DFT results

Calculations on the indium mercury bismuth arsenide InHgBi₂As₂ [Pm, No. 6] with GGA-PBEsol yield a cell volume per atom of 26 Å^3/atom. Calculations on Cd₄ZnS₄Se [R3m, No. 160] (biaxially strained by +3.6% in the (0001) plane) with GGA-PBEsol yield a cell volume per atom of 25 Å^3/atom. With N12, we obtain for Rb2Mg2AsSb [P4mm] a cell volume per atom of 31 Å^3/atom. With MS1, we obtain for SrAl intermetallic [Cmcm, No. 63] (remark: doubtful: it relaxed to a cell whose proportions differ from the given one's by over 8%) a cell volume per atom of 34 Å^3/atom. Calculations on HfOSe [P4/nmm, No. 129] with MS0 yield a cell volume per atom of 14 Å^3/atom. Experimentally, VAu2 (Cmcm) has a volume of 15.93 Å³/atom (diffraction). With r²SCAN, we obtain for VAu₂ intermetallic [Cmcm, No. 63] a cell volume per atom of 17 Å^3/atom. With GAM, we obtain for TaNbAs4 [Cm] (+1.5% uniaxial strain along [001]) a cell volume per atom of 18 Å^3/atom. Calculations on Ta₅Cr intermetallic [P4/mmm, No. 123] with HSE yield a cell volume per atom of 17 Å^3/atom.